Calculations on TiMoN2 [P-3m1] with PBE (remark: doubtful) yield a density of states within about 0.2 eV of the Fermi level of 0.265 states/eV per atom.
With r2SCAN, we obtain for TiPtSi [Pnma] a lattice constant a of 6.353 Å, a lattice constant b of 3.796 Å and a lattice constant c of 7.351 Å. As measured, it has a = 6.335, b = 3.801, c = 7.336 Å (powder XRD, on the paper's own axes).
With PBEsol, we obtain for Ti_Al in AlSb [P3m1] (sublattice concentration 1/18) a lattice constant a of 4.358 Å, a lattice constant c of 7.164 Å, a mean distance from the doped site to its 4 nearest neighbours of 2.696 Å and a change in volume per atom of 0.434 %.
With LDA, we obtain for neutral Zr_Hf in HfZr₂AlC₄ [Pmmm] (32 atoms per supercell, pure elements as reference) (remark: doubtful: it includes the strain energy of another functional's geometry) a formation energy of 0.09 eV.
Calculations on the (001) facet of PdAu₂ [I4/mmm] (17.8 Å slab) with r2SCAN yield a work function of 5.17 eV.
With PBEsol, we obtain for Pd4Ni2Sn2Ge [Pm] (remark: doubtful: the cell and its end members may not have kept one structure) an energy of mixing from Pd4Ni2Ge3 and Pd4Ni2Sn3 in the Amm2 structure of 28.91 meV/atom.
With PET-MAD-S 1.6+D3(BJ) (machine-learned potential), we obtain for ordered Cd₀.₂Hg₀.₈Se₀.₈Te₀.₂ [Imm2] (remark: without LO-TO splitting) a highest zone-center phonon frequency of 176 cm⁻¹.
With PBEsol, we obtain for YGa₂N₃ [Cmc2₁] a density of 5.715 g/cm³, a mean distance to the nearest neighbour of 1.995 Å, a lattice constant a of 10.25 Å, a lattice constant b of 5.874 Å, a lattice constant c of 5.221 Å and a mean distance from Ga to its 4 nearest neighbours of 1.951 Å.